First-principles data

hybrid DFT (HSE06) gives monoclinic La4Y2Ge3Se3 (No. 8) a density of states within about 0.4 eV of the Fermi level of 0.213 states/eV per atom.
DFT (LDA) gives orthorhombic Ag2CuSnTe4 (No. 40) a density of states within about 0.4 eV of the Fermi level of 0.471 states/eV per atom.
GW (G0W0 from PBE) gives Sc4N2Te3 (Pnma) (-3% uniaxial strain along [100]) a calculated smallest direct gap of 2.088 eV.
PBE0 gives Zn8S5Se2Te (P3m1) a calculated smallest direct gap of 1.859 eV and a median energy of the optical transitions of 7.462 eV.
PET-OMat-S (machine-learned potential) gives Sn2Ta2O7 (C2/m) (+1% biaxial strain in the (001) plane) a volume of 14.5 Å³/atom. In experiments on unstrained Sn2Ta2O7 (Fd-3m), the volume is 13.08 Å³/atom (diffraction).
DFT-PBEsol predicts that cubic Bi3AlO (No. 221) has a bulk modulus of 72 GPa.
DFT (r2SCAN) predicts that HgAg4As2 (R-3m) has a formation energy of 0.18 eV/atom.
DFT (r2SCAN) predicts that wurtzite-derived Zn2PN3 (+1.2% uniaxial strain parallel to [100]) has a volume of 10.5 Å³/atom.
rSCAN gives tetragonal Ba4CdO5 (No. 87) (fixed Ba4SrO5 cell) (remark: doubtful) a hole mass (harmonic mean over directions) of 1.124 m_e.
r2SCAN+rVV10 gives C16Co3CrNO14 (P21/m) (at 6 GPa) a hole mass (harmonic mean over directions) of 4.187 m_e.
HSE06+D3(BJ) predicts that triclinic C24H12Cl4N4O2S8 (No. 2) (P = 3 GPa) has a density of states within about 0.4 eV of the Fermi level of 0.055 states/eV per atom.
DFT-PBEsol predicts that monoclinic FeCo4Ni8 (No. 12) (P = 2 GPa) has a lattice constant a of 7.768 Å, a lattice constant b of 3.447 Å, a lattice constant c of 10.10 Å, a density of 9.382 g/cm³, a mean distance to the nearest neighbour of 2.430 Å and a shortest distance from Fe to its first shell of neighbours of 2.443 Å.
DFT (r2SCAN) predicts that tetragonal AgCu2AlTe4 (No. 121) has an elastic constant C33 of 63.24 GPa, an elastic constant C44 of 13.69 GPa and a Poisson's ratio (Hill average) of 0.415.
DFT (r2SCAN) gives VMnFeIn (F-43m) (on the lattice of VMnFeAl) (remark: doubtful) a density of states within about 0.2 eV of the Fermi level of 0.828 states/eV per atom, a mean Fermi velocity of 2.289 10⁵ m/s, a spin polarisation near the Fermi level of -30.77 % and a largest spin moment on one atom of 3.260 μB.
DFT (r2SCAN) predicts that K2BaTa2O7 (I4/mmm) has a volume of 14.7 Å³/atom.
PET-OMat-S (machine-learned potential) predicts that La3Co2Zn2 (C2/m) has a lowest optical phonon at the zone centre (negative if imaginary) of 46.31 cm⁻¹.
DFT (r2SCAN) predicts that monoclinic MgCu2SiSSe3 (No. 8) (-1.6% isotropic strain within the (001) plane) has a hole mass (harmonic mean over directions) of 0.516 m_e, an energy relative to the unstrained cell of 2.854 meV/atom and a mean in-plane stress, positive in tension of -1.379 GPa.
rev-vdW-DF2 gives tetragonal Ti4WMn5 (No. 123) a net magnetic moment of 0.00 μB/atom.
DFT-PBEsol predicts that HfZrAg (P4/mmm) has a lowest optical phonon at the zone centre (negative if imaginary) of 65.01 cm⁻¹.
DFT-PBEsol gives orthorhombic cadmium silicon arsenide (No. 38) a volume of 24.5 Å³/atom.
DFT (LDA) predicts that trigonal MgHg5S2Te4 (No. 156) has a volume of 30.3 Å³/atom.
DFT-PBEsol gives VMnIrAu (Pmmm) (remark: doubtful) a lowest optical phonon at the zone centre (negative if imaginary) of 86.68 cm⁻¹.
DFT (LDA) gives zinc-blende beryllium telluride ([110]–[001] shear strain: +2.25%) a calculated smallest direct gap of 3.326 eV. Measurements on unstrained BeTe (zinc blende, F-43m) find a smallest direct gap of 4.1 eV (300 K, optical reflection).
r2SCAN+rVV10 predicts that monoclinic Hf2S2SeTe (No. 8) (Cm-ordered, unlike-pair fraction 50%) (remark: doubtful: a label or description may not fit the structure that was computed) has an energy relative to the Pm order with 60% unlike pairs of -7.703 meV/atom.